Simulation summary

tetragonal MnLaYO4 (I4mm), on the lattice of MgLaYO4 by DFT (LDA) -> density of states N(E) averaged over approximately EF ± 0.2 eV 0.337 states/eV per atom, spin polarization near the Fermi level -38.09 %, largest local magnetic moment (spin contribution) 3.797 μ_B
HfSn2SiO8 (Pmmm), +2% biaxial strain in the (001) plane, other dimensions held by HSE06@PBE -> calculated lowest direct bandgap 3.137 eV
CdSe (P-6m2) by PBE+D3(BJ) -> density of states N(E) averaged over approximately EF ± 0.4 eV 0.333 states/eV per atom, relative energy vs. the wurtzite polymorph 246.9 meV/atom
monoclinic HfO2, -1.5% biaxial strain in the (001) plane by DFT-PBE -> unit-cell parameter a 5.063 Å, lattice parameter b 5.112 Å, length of lattice vector c 5.392 Å, density ρ 10.15 g/cm^3, avg. NN distance rNN 2.058 Å, minimum distance from Hf to its nearest neighbors 2.022 Å; vs measured: HfO2 (P21/c): a = 5.117, b = 5.175, c = 5.291 Å (on the paper's own axes); unstrained HfO2 (monoclinic, baddeleyite type, P21/c): density 10.108 g/cm³ (298 K, X-ray density)